Computed values

In the lab, LaFeO3 (orthorhombic perovskite, Pnma) at ambient pressure shows a saturation moment per atom of 0.0088 μB (single crystal, in a saturating field, weak ferromagnetic moment of canted antiferromagnet, bulk). According to PBE, rhombohedral lanthanum iron oxide (under 6 GPa pressure) has a net magnetic moment of 0.0 μB per atom.

As measured, unstrained GaAs0.25Sb0.75 (alloy, F-43m) has a band gap of 0.68 eV (polycrystal, 300 K, optical). According to SCAN, Ga$_4$AsSb$_3$ (Amm2) (+1% [010] uniaxial strain) has a calculated band gap of 0.0 eV.

At the PBEsol level, MoSiC$_2$ (P3m1) ((0001) in-plane biaxial strain of +0.8%) shows a mean Fermi velocity of 3.532 10⁵ m/s.

According to PBE, OII-hafnium(IV) oxide (under 1.5 GPa pressure) has a longest distance from O to its first shell of neighbours of 2.272 Å and a change in volume of -0.663 %.

According to PBEsol, Zn$_4$Hg$_2$Se$_3$Te$_3$ (P3m1) has a lattice constant a of 4.233 Å, a lattice constant c of 21.00 Å, a density of 6.535 g/cm³, a mean distance to the nearest neighbour of 2.537 Å, a shortest distance from Zn to its first shell of neighbours of 2.432 Å and a longest distance from Zn to its first shell of neighbours of 2.631 Å.

According to LDA, CdSiBi$_2$ (P$\bar{4}$m2) has a density of 8.827 g/cm³, a mean distance to the nearest neighbour of 2.912 Å, a lattice constant a of 4.315 Å, a lattice constant c of 5.641 Å and a mean distance from the Si site to its 8 nearest neighbours of 2.982 Å.

At the vdW-DF-C09 level, silver iron oxide (AgFeO$_2$) (Cmcm) shows a net magnetic moment of 0.0 μB per atom.

At the revPBE level, Ni2Ag2CdGe (P-6m2) shows a density of states within about 0.2 eV of the Fermi level of 0.538 states/eV per atom.

According to LAK, VHfCSi (R3m) (under 20 GPa pressure) has a density of states within about 0.2 eV of the Fermi level of 0.432 states/eV per atom, a mean Fermi velocity of 4.111 10⁵ m/s, a spin polarisation near the Fermi level of 6.76 % and a largest spin moment on one atom of 0.596 μB.

According to PBEsol, InBi (P4/nmm) (-2.4% uniaxial strain along [001]) has a mean Fermi velocity of 6.636 10⁵ m/s, an energy relative to the unstrained cell of 1.729 meV/atom and a uniaxial stress, positive in tension of -0.512 GPa.

When SiC (P3m1) is measured, the volume is 10.35 Å³/atom (diffraction). According to Vashishta (force field), 39R-carborundum has a volume of 10 Å³ per atom.

At the SevenNet-l3i5 (machine-learned potential) level, Nb$_2$Ag$_2$O$_3$Se$_3$ (R3) shows a volume of 19 Å³ per atom.

According to PBE+U, VLi$_3$Cs$_2$O$_4$ (Ibam) has a formation energy of -2.0 eV per atom.

According to PBEsol, PbNiTl$_2$Te$_4$ (I$\bar{4}$2m) has a volume of 28 Å³ per atom.

At the PBEsol level, CrTaC2 (P4/mmm) shows an elastic constant C12 of 208.8 GPa, an elastic constant C13 of 101.9 GPa, an elastic constant C33 of 629.3 GPa, an elastic constant C44 of 151.2 GPa and a largest spin moment on one atom of 2.009 μB.

According to r2SCAN, stannous telluride (SnTe) (Fm$\bar{3}$m) (cell parameters taken from GeTe) has a shear modulus (Hill average) of 33.76 GPa, a Young's modulus (Hill average) of 90.66 GPa, an elastic constant C11 of 256.1 GPa, an elastic constant C12 of 15.85 GPa, an elastic constant C44 of 8.90 GPa and a Poisson's ratio (Hill average) of 0.343.